Crystal; Space group; System; expt.; Method; Remark; Result
Cd2ZnSTe2; Imm2; -2% biaxial strain in the (001) plane; -; PET-OMat-S+D3(BJ) (machine-learned potential); -; volume 28.7 Å³ per atom
Li2TaNbO6; Fm-3m, no. 225; -; -; GGA-PBE; -; lowest optical phonon at the zone centre (negative if imaginary) -233.3 cm⁻¹
Ti3V2N5; R-3m, no. 166; +3% strain along [0001], no Poisson relaxation; -; GGA-PBEsol; doubtful; "density of states within about 0.2 eV of the Fermi level 0.521 states/eV per atom; energy relative to the unstrained cell 12.64 meV/atom"
HfNb4C2N3; R3m; -; -; PET-MAD-S 1.6 (machine-learned potential); -; elastic constant C44 158.7 GPa
niobium phosphide; P-6m2, no. 187; -; -; PET-OMAD-S (machine-learned potential); -; "shear modulus (Hill average) 100.6 GPa; Young's modulus (Hill average) 253.3 GPa; elastic constant C11 239.8 GPa; elastic constant C12 107.5 GPa; elastic constant C13 144.5 GPa; elastic constant C33 355.5 GPa"
SnSi3; R3m; -; -; GGA-PBEsol; -; "lattice constant a 4.033 Å; lattice constant c 19.86 Å; density 3.613 g/cm³; mean distance to the nearest neighbour 2.411 Å"
GeSi4C5; P3m1, no. 156; -; -; GFN1-xTB (tight binding); -; hole mass (harmonic mean over directions) 0.794 m_e
Ag2GeS3; Cmc2_1, no. 36; -; volume 22.06 Å³/atom (diffraction); MACE-MPA-0+D3(BJ) (machine-learned potential); -; volume 22.0 Å³ per atom
CSi2O6; C222, no. 21; -; -; r²SCAN; doubtful; hole mass (harmonic mean over directions) 2.485 m_e
Li2PdO2; C2, no. 5; -; Li2PdO2 (phase not stated): density 4.87 g/cm³ (orthorhombic); GGA-PBE; -; "density 4.681 g/cm³; mean distance to the nearest neighbour 1.987 Å; lattice constant a 4.865 Å; lattice constant b 9.529 Å; lattice constant c 4.826 Å; β of the conventional cell 105.0 °"
Cd4HgSe5; Imm2; -; -; DFT-LDA; -; lowest optical phonon at the zone centre (negative if imaginary) 20.80 cm⁻¹
Au8O3S; P-42m, no. 111; (001) plane strained biaxially by +0.8%; -; HSE06@PBE; -; theoretical band gap 1.49 eV
Nb3ZrCN3; Pm, no. 6; -; -; GGA-PBEsol; -; "lattice constant a 5.257 Å; lattice constant b 3.030 Å; lattice constant c 5.460 Å; density 8.095 g/cm³; mean distance to the nearest neighbour 2.195 Å; β of the conventional cell 90.39 °"
h-boron nitride; P6_3/mmc, no. 194; under uniaxial strain of +1% in the [1-100] direction; unstrained BN (P63/mmc): volume 9.04 Å³/atom (diffraction); rev-vdW-DF2; -; volume 9.0 Å³ per atom
yttrium orthoferrite; R3c, no. 161; -; YFeO3 (Pnma): volume 11.19 Å³/atom (diffraction); GGA-PBE; -; volume 11.9 Å³ per atom
HfTi2V2N5; R-3m, no. 166; under uniaxial strain of -0.8% in the [0001] direction; -; DFT-LDA; -; density of states within about 0.2 eV of the Fermi level 0.505 states/eV per atom
GaAl2BN4; Pmm2, no. 25; -; -; rev-vdW-DF2; -; energy of formation -0.59 eV per atom
Na2CaOF2; P4/mmm; -0.5% biaxial strain in the (001) plane; -; GGA-PBE; -; theoretical smallest direct gap 2.207 eV
LiBaP; P-62m; +2.4% biaxial strain in the (0001) plane; -; GGA-PBEsol; doubtful; static permittivity 28.7
Y3GaP4; Pm-3m, no. 221; -; -; r²SCAN; -; theoretical band gap 0.00 eV
CsCr2O6; Fd-3m; on the lattice of CsMo2O6; -; optB86b-vdW; -; "density of states within about 0.4 eV of the Fermi level 0.480 states/eV per atom; spin polarisation near the Fermi level 76.32 %; largest spin moment on one atom 0.685 μB"
Mg4As2S; P4/mmm, no. 123; -; -; GGA-PBEsol; -; "density 3.064 g/cm³; mean distance to the nearest neighbour 2.634 Å; lattice constant a 5.367 Å; lattice constant c 5.251 Å; mean distance from the S site to its 6 nearest neighbours 2.664 Å"
Mg2Cu; P6_222, no. 180; -; -; r²SCAN; -; density of states within about 0.4 eV of the Fermi level 0.305 states/eV per atom
L12 Fe3Pt; Pm-3m, no. 221; under uniaxial strain of +2% in the [001] direction; -; PET-OMat-S (machine-learned potential); -; "energy relative to the unstrained cell 0.999 meV/atom; uniaxial stress, positive in tension 1.326 GPa"
Ti2CN; R-3m, no. 166; -; -; r2SCAN+rVV10; -; "density of states within about 0.2 eV of the Fermi level 0.317 states/eV per atom; mean Fermi velocity 6.277 10⁵ m/s"
ZnHgSSe; P3m1, no. 156; at 1.5 gigapascals; -; r²SCAN; -; volume 23.8 Å³ per atom
W5Te8; P-3m1; -; -; PET-OMat-S (machine-learned potential); -; "shear modulus (Hill average) 36.78 GPa; Young's modulus (Hill average) 93.29 GPa; elastic constant C11 102.3 GPa; elastic constant C12 36.47 GPa; elastic constant C13 55.94 GPa; elastic constant C33 107.5 GPa"
titanium orthosilicate; Pmc2_1, no. 26; -; -; GGA-PBEsol; -; energy of formation -2.92 eV per atom
PbB2CGe; Ima2; -; -; GGA-PBEsol; -; volume 15.7 Å³ per atom
WMo2Si6; C222; -1% uniaxial strain along [100]; -; HSE; doubtful: the step to a band edge, which was taken from another method's bands, may not hold here; theoretical smallest direct gap 1.130 eV
HfZrTiSiO8; I-4m2; -1% biaxial strain in the (110) plane; -; GGA-PBE; -; theoretical band gap 3.72 eV
GeSi3C3Sn; R3m, no. 160; -; -; PET-OMAD-S (machine-learned potential); without LO-TO splitting; top optical phonon 810 cm⁻¹